Computed values

Neutral Mo on the W site (MoW) (next to 6 Se) in trigonal Mo2W2Se5Te3 (P3m1) (36-atom simulation cell, with respect to the elemental phases) was studied in rev-vdW-DF2, where its formation energy equals -0.43 eV.

Within HSE, the (100) surface plane of tetragonal B2Te5 (I4/m) (thickness t = 3.8 Å) (remark: doubtful: the cell's symmetry or starting geometry may have kept it from a lower structure) is found to have a work function of 5.52 eV.

orthorhombic TaTiSi4 (Amm2) was studied in GGA-PBEsol, where its volume equals 14.2 Å³ per atom.

The (11-20) surface of delta-AuSn (P63/mmc) (4.3 Å film) was studied in PW91, where its density of states within about 0.2 eV of the Fermi level equals 0.425 states/eV per atom.

The (11-20) surface plane of trigonal InCuNi (P3m1) (thickness t = 4.3 Å) was studied in LDA, where its density of states within about 0.2 eV of the Fermi level equals 0.801 states/eV per atom.

A neutral C vacancy (VC) (site 2 of 2) in trigonal Ta6C2N (P312) (27-atom simulation cell, with respect to the elemental phases) was studied in SCAN (remark: doubtful: it includes the strain energy of another functional's geometry), where its formation energy equals 2.45 eV.

Within rSCAN, the (110) surface plane of rock-salt muriate of potash (thickness t = 11.0 Å) (remark: doubtful: it includes the strain energy of another functional's geometry) is found to have a surface energy of 0.29 J/m². Experiment gives KCl (Fm-3m) a mean surface energy of 0.11 J/m² (298 K).

Within LAK, substitutional Al on the Sn site (AlSn) (9-fold site) in monoclinic SnPS3 (Pc) (doped with 25% aluminum) is found to have a net spin moment of the cell of 1 μB and a largest spin moment on one atom of 0.292 μB.

Within GGA-PBEsol, antiperovskite Ca3NBi (Pm-3m) is found to have an electron effective mass of 0.13 electron masses.

Within GGA-PBEsol, the (11-20) surface plane of layered alpha-lithium aluminium oxide (thickness t = 8.4 Å) is found to have a surface energy of 2.20 J/m².

The (001) surface plane of B1 zinc monoxide (thickness t = 8.7 Å) was studied in GGA-PBE, where its surface energy equals 0.59 J/m².

Within SCAN, substitutional N on the O site (NO) (next to 2 Ir and 1 Ru) in monoclinic IrRu2HfO8 (P2/m) (doped with 12.5% nitrogen) is found to have a density of states within about 0.4 eV of the Fermi level of 0.479 states/eV per atom.

rhombohedral AlTiO3 (R3c) was studied in r²SCAN+rVV10 (remark: doubtful: it includes the strain energy of another functional's geometry), where its energy of mixing from Al2O3 and Ti2O3 in the R-3c structure equals 123.9 meV/atom.

gray selenium (Se) was studied in PBE+D3(BJ), where its lattice constant a equals 4.112 Å and its lattice constant c equals 5.098 Å. In the lab, it shows a = 4.366, c = 4.954 Å (powder, X-ray diffraction reference card).

Within GGA-PBEsol, the (110) surface of Ni (Fm-3m) (11.2 Å film) is found to have a work function of 4.18 eV. Experiment gives it a work function of 5.04 eV (fcc, single crystal, (110) face, photoemission).

Within PBEsol+D3(BJ), the (100) surface plane of tetragonal Al3PAs2 (I-4m2) (thickness t = 10.0 Å) (remark: doubtful: it includes the strain energy of another functional's geometry) is found to have a surface energy of 1.17 J/m².